{"formula": "Zn4S3Te", "sg": "R3m", "case": "Cl substituting for Te (site 2 of 2), 1 in 6", "xc": "HSE", "calculated largest spacing between adjacent energy levels near the Fermi level [eV]": 0.882, "calculated energy gap between occupied and unoccupied states [eV]": 0.000}
{"formula": "monoclinic InGaAlSb3", "sg": "Cm", "case": "Se atom occupying a Sb lattice site (next to 1 Al, 1 Ga and 2 In), substitution level 1/18", "xc": "HSE", "calculated largest spacing between adjacent energy levels near the Fermi level [eV]": 0.695, "calculated energy gap between occupied and unoccupied states [eV]": 0.000}
{"formula": "Bi2Fe4O9", "sg": "Pbam", "case": "Zn substituting for Bi, 1 in 4", "xc": "HISS", "remark": "not the ground state", "calculated largest spacing between adjacent energy levels near the Fermi level [eV]": 2.557, "calculated energy gap between occupied and unoccupied states [eV]": 0.422, "total spin moment ms of the cell [Bohr magnetons]": 39, "highest spin magnetic moment among all atomic sites [Bohr magnetons]": 4.247, "experiment": "undoped Bi2Fe4O9 (Pbam): band gap = 2.1 eV (approximate value)"}
{"formula": "monoclinic K2Ag2ZrS4", "sg": "C2", "xc": "revPBE0", "calculated largest spacing between adjacent energy levels near the Fermi level [eV]": 3.805, "calculated energy gap between occupied and unoccupied states [eV]": 3.805}
{"formula": "Na2ZrF6", "sg": "P-31m", "case": "neutral Na vacancy, 27-atom cell", "xc": "GAM", "calculated largest spacing between adjacent energy levels near the Fermi level [eV]": 6.713, "calculated energy gap between occupied and unoccupied states [eV]": 0.000}
{"formula": "tetragonal BaCrS2", "sg": "P4/nmm", "xc": "HSE", "calculated largest spacing between adjacent energy levels near the Fermi level [eV]": 1.776, "calculated energy gap between occupied and unoccupied states [eV]": 1.776, "highest spin magnetic moment among all atomic sites [Bohr magnetons]": 3.456}
{"formula": "wolframite-type MgWO4", "case": "La atom occupying a W lattice site, substitution level 1/8", "xc": "HSE", "calculated largest spacing between adjacent energy levels near the Fermi level [eV]": 2.070, "calculated energy gap between occupied and unoccupied states [eV]": 1.663, "total spin moment ms of the cell [Bohr magnetons]": 3, "highest spin magnetic moment among all atomic sites [Bohr magnetons]": 0.787, "experiment": "MgWO4 (P2/c): optical gap = 4.17 eV (at an unstated temperature, by ultraviolet–visible spectroscopy, on a sample made by solid-state reaction)"}
{"formula": "monoclinic InGaSSe", "sg": "P2/m", "xc": "LDA", "calculated largest spacing between adjacent energy levels near the Fermi level [eV]": 1.132, "calculated energy gap between occupied and unoccupied states [eV]": 1.132}
{"formula": "KZrF5", "sg": "Immm", "xc": "HSE", "calculated largest spacing between adjacent energy levels near the Fermi level [eV]": 8.388, "calculated energy gap between occupied and unoccupied states [eV]": 8.388}
{"formula": "monoclinic Rb11SrK4Zn8Ge8", "sg": "Cm", "xc": "HSE12s", "remark": "doubtful", "calculated largest spacing between adjacent energy levels near the Fermi level [eV]": 0.433}
{"formula": "cubic HfAuIn", "sg": "F-43m", "xc": "HISS", "calculated largest spacing between adjacent energy levels near the Fermi level [eV]": 0.624, "calculated energy gap between occupied and unoccupied states [eV]": 0.624}
{"formula": "Ga5Al3P5As3", "sg": "Pm", "case": "Se substituting for P (site 5 of 5), 1 in 10", "xc": "r²SCAN", "calculated largest spacing between adjacent energy levels near the Fermi level [eV]": 0.345, "calculated energy gap between occupied and unoccupied states [eV]": 0.000}
{"formula": "SrPb2Te3", "sg": "P-3m1", "case": "neutral Te vacancy (next to 3 Pb and 3 Sr), 24-atom cell", "xc": "LDA", "remark": "doubtful", "calculated largest spacing between adjacent energy levels near the Fermi level [eV]": 0.608}
{"formula": "monoclinic Ga6AlAs7", "sg": "C2", "xc": "optPBE-vdW", "calculated largest spacing between adjacent energy levels near the Fermi level [eV]": 0.638, "calculated energy gap between occupied and unoccupied states [eV]": 0.638}
{"formula": "α-SrSiO3", "sg": "C2/c", "xc": "LDA", "calculated largest spacing between adjacent energy levels near the Fermi level [eV]": 4.544, "calculated energy gap between occupied and unoccupied states [eV]": 4.544}
{"formula": "tetragonal Zn4SnGeO8", "sg": "I-4m2", "xc": "r2SCAN0", "calculated largest spacing between adjacent energy levels near the Fermi level [eV]": 3.850, "calculated energy gap between occupied and unoccupied states [eV]": 3.850}